Calculated properties

DFT-PBEsol predicts that orthorhombic ScCrO4 (Cmcm, #63) (remark: doubtful: differences from other cells or methods may come from unequal k-meshes, smearings or other settings) has a largest atomic spin magnetic moment of 0.704 μ_B.
DFT-r2SCAN gives tetragonal AgMn2SbTe4 (I-42m, #121) (remark: not the ground state) a largest atomic spin magnetic moment of 4.532 μ_B.
DFT-HSE06 gives orthorhombic MoAl2SbO8 (Cmmm, #65) (remark: not the ground state) a largest atomic spin magnetic moment of 0.899 μ_B.
DFT-r2SCAN predicts that cubic Mo3Fe (Pm-3n, #223) (fixed V3Fe cell) (remark: doubtful: two programs disagree under PBEsol) has a largest atomic spin magnetic moment of 2.005 μ_B.
BEEF-vdW gives orthorhombic BaGd2NiO5 (Immm, #71) a largest atomic spin magnetic moment of 6.761 μ_B.
DFT-PBEsol gives tetragonal EuCuTeF (P4/nmm, #129) a largest atomic spin magnetic moment of 6.761 μ_B.
rMGGAC gives cubic KMnCl3 (Pm-3m, #221) (4 GPa) a largest atomic spin magnetic moment of 4.469 μ_B. Measurements on KMnCl3 (α, Pnma) at ambient pressure find an ordered moment of 4.6 μB (for Mn).
MS-PBEl gives rhombohedral TiV2MoO6 (R3, #146) (remark: doubtful) a largest atomic spin magnetic moment of 1.719 μ_B.
DFT (LDA) gives trigonal FeI3 (P-31m, #162) a largest atomic spin magnetic moment of 2.788 μ_B.
DFT-r2SCAN predicts that monoclinic GdSbSO2 (Cm, #8) has a largest atomic spin magnetic moment of 6.752 μ_B.
r²SCAN+rVV10 predicts that FeCl2 (P21) (remark: not the ground state) has a largest atomic spin magnetic moment of 3.597 μ_B. Experiment gives FeCl2 (rhombohedral, R-3m) an ordered moment of 4.5 μB (for Fe, neutron diffraction).
BEEF-vdW gives Ba2CoZnO2S2 (P3m1) a largest atomic spin magnetic moment of 2.386 μ_B and a median optical excitation energy of 5.338 eV.
DFT-PBEsol predicts that monoclinic ZrCr2MnO8 (Cm, #8) (fixed TiCr2MnO8 cell) has a largest atomic spin magnetic moment of 2.390 μ_B.
SCAN predicts that tetragonal NiO (I4/mmm, #139) (remark: not the ground state) has a largest atomic spin magnetic moment of 1.704 μ_B. Experimentally, NiO (Fm-3m) has an ordered moment of 1.81 μB (for Ni, neutron diffraction).
DFT-PBEsol predicts that tetragonal MgV2O4 (I4_1/amd, #141) (2.5 GPa) has a largest atomic spin magnetic moment of 1.532 μ_B. Experiment gives MgV2O4 (I41/amd) at ambient pressure an ordered moment of 0.7 μB (for V, neutron diffraction).
SOGGA predicts that tetragonal NaNiTl2F6 (I4/mmm, #139) (fixed NaPdTl2F6 cell) has a largest atomic spin magnetic moment of 0.765 μ_B.